Calculated properties

DFT-PBE run on yttrium indium nitride (YIn2N3) (P-3m1) (remark: doubtful) finished: hole mass (harmonic mean over directions) = 0.653 m_e
DFT-HSE06 run on B3 aluminum monophosphide finished: calculated band gap = 2.4 eV [expt.: band gap = 2.45 eV (300 K)]
WC run on beryllium lead nitride (BePbN2) (P-6m2) (remark: doubtful) finished: density of states within about 0.2 eV of the Fermi level = 0.269 states/eV per atom
Stillinger-Weber (force field) run on ordered MoS0.5Se1.5, sheet, uniaxial strain of +2% parallel to the shortest primitive vector finished: energy relative to the unstrained cell = 3.700 meV/atom, uniaxial stress, positive in tension = 1.903 N/m
PET-OMat-S (machine-learned potential) run on Al4C2Ge (R3m) finished: volume = 14 Å³/atom
PBE+U run on MnCoAs2O7 (C2) finished: magnetic moment = 0.0 μB/atom
DFT-PBE run on BaSrHfSnO6 (Pmmm) finished: calculated smallest direct gap = 3.290 eV
DFT-PBEsol run on lead tin oxide (Pb3SnO) (Pm-3m) finished: volume = 25 Å³/atom
DFT-PBE run on LuTaO4 (I-4m2), on the lattice of ScTaO4 finished: mean distance to the nearest neighbour = 1.988 Å, mean distance from the Lu site to its 6 nearest neighbours = 2.158 Å
DFT (LDA) run on ordered W0.5Mo0.5Se2 (P-6m2) finished: volume = 19 Å³/atom
DFT-PBE run on molybdenum monocarbide (P6_3mc) finished: density of states within about 0.2 eV of the Fermi level = 0.427 states/eV per atom
DFT-r2SCAN run on tungsten titanium ruthenium oxide (WTiRu2O8) (P2/m) finished: formation energy = -1.9 eV/atom
PET-OMAD-S (machine-learned potential) run on tantalum vanadium oxide (TaVO5) (I4mm), under an applied pressure of 8 GPa finished: volume = 16 Å³/atom [expt.: TaVO5 (Pnma) at ambient pressure: volume = 16.19 Å³/atom (diffraction)]
CHGNet 0.3.0 (machine-learned potential) run on PrCuAl3 (I4mm), +0.75% shear strain between [110] and [001] finished: energy relative to the unstrained cell = 0.056 meV/atom, shear stress = 0.120 GPa
DFT-HSE06 run on vanadium niobium sulfide (VNbS4) (Pmma) finished: calculated band gap = 0.0 eV
DFT-PBE run on cerium tritelluride, sheet, both in-plane lattice constants changed by -1% finished: work function = 4.5 eV